mullite-type BiMn2O5 was studied in HSEsol, where its calculated energy gap equals 2.9 eV. As measured, BiMn2O5 (Pbam) has a band gap of 1.2 eV (approximate value).
Within HSE06 hybrid DFT, ferruccite (NaBF4) (space group Cmcm) is found to have a volume per atom of 12 Å3/atom. In the lab, it shows a volume of 12.11 Å³/atom (diffraction).
Within r2SCANh, monoclinic NiP2 (space group C2/c, monoclinic) (structure relaxed at the r²SCAN level) is found to have a calculated minimum direct band gap of 1.18 eV. Experimentally, it has a band gap of 0.5 eV (monoclinic, polycrystal, thermal gap extrapolated to 0 K, resistivity vs temperature).
Within revTPSS, TmPt2 (space group Fd-3m, cubic) (remark: 4f moments left out) is found to have a net magnetization of 0.0 μB/atom.
half-Heusler TiNiSb was studied in r2SCAN+D4, where its unit-cell parameter a equals 5.894 Å. Experiment gives it a = 5.872 Å (diffraction).
W (space group Im-3m) was studied in LAK, where its elastic constant C33 equals 536 GPa, its elastic constant C44 equals 154 GPa and its elastic constant C66 equals 154 GPa. As measured, it has a C44 of 160.83 GPa (cubic, single crystal, 297 K).
B2 HfRh was studied in BEEF-vdW, where its heat of formation equals -0.8 eV/atom. In the lab, it shows a formation enthalpy of -191.6 kJ/mol (experimental value quoted from Topor and Kleppa).
Within r2SCAN+rVV10, PrRu4P12 (space group Im-3) is found to have a heat of formation of -0.8 eV/atom.